Computed values

compound	symmetry	system	expt.	theory	remark	result
Ti3Mo3C2N4	P3m1	O substituting for N (site 1 of 4), 25% O	-	DFT (PBE)	-	mean density of states in a window of roughly ±0.4 eV centred on E_F 0.510 states/eV per atom
Mg2Zn5O7	No. 160	Al_Mg (site 2 of 2), 1 in 6	-	DFT (PBE)	-	substitution energy E_sub -0.2 eV
CoAl	P-6m2	(11-20) surface, 4.1 Å film	-	DFT-LDA	-	work function φ 4.1 eV
tolbachite (CuCl2)	-	-	ordered moment 0.5 μB (for Cu, at 2 K, by neutron diffraction, on a powder)	r²SCAN+D3(BJ)	-	maximum local spin moment 0.577 Bohr magnetons
MgCdZn2O4	No. 8	(010) face, 8.3 Å film	-	PBE+D3(BJ)	-	E_vac − E_VBM 5.7 eV
Mo2S3Se	No. 156	-	-	PBE+D3(BJ)	-	lattice parameter a 3.180 Å; lattice constant c 12.24 Å
Ba2AgSb	No. 225	-	-	PBE+D3(BJ)	-	atomic volume 35 Å^3/atom
β-AlGaO3	C2/m	-	AlGaO3 (alloy, R-3c): band gap 6.45 eV (film, XPS energy-loss onset)	GLLB-SC	-	calculated band gap 5.8 eV
Mg3ZnS4	P-6m2	(11-20) surface, 4.2 Å film	-	DFT (PBEsol)	-	surface formation energy 0.5 J/m²
TiNb2Mo2N5	No. 156	-	-	PW91	-	mean density of states in a window of roughly ±0.4 eV centred on E_F 0.391 states/eV per atom
ZrSeTe	No. 156	atomically thin sheet, 4 layers	-	PBE+D3(BJ)	-	energy of cleavage 0.5 J/m²
Pt2GeSi	-	thin film exposing the (100) face, about 7 Å thick (on the ordered crystal's own axes), with Sn for the outermost Ge	-	DFT-LDA	-	mean density of states in a window of roughly ±0.2 eV centred on E_F 0.372 states/eV per atom
LaY2LuO6	No. 156	(11-20) face, 5.5 Å film	-	DFT (PBEsol)	-	E_vac − E_VBM 4.1 eV
Ba3N	No. 193	Y_Ba, 1 in 18	-	DFT (PBE)	-	lattice parameter a 7.609 Å; lattice constant c 6.966 Å; average bond length at the dopant site (2 nearest neighbors) 2.193 Å; atomic volume change ΔΩ/Ω_0 -2.980 %
kyanite (Al2SiO5)	-	neutral Al_Si (site 1 of 2), 32-atom cell	-	vdW-DF-cx	-	net spin magnetic moment per cell 0.998 Bohr magnetons; maximum local spin moment 0.255 Bohr magnetons
Se	No. 55	(110) face, 18.1 Å film	Se (P3121): mean surface energy 0.291 J/m² (sessile drop)	DFT-LDA	doubtful: it includes the strain energy of another functional's geometry	surface formation energy 0.3 J/m²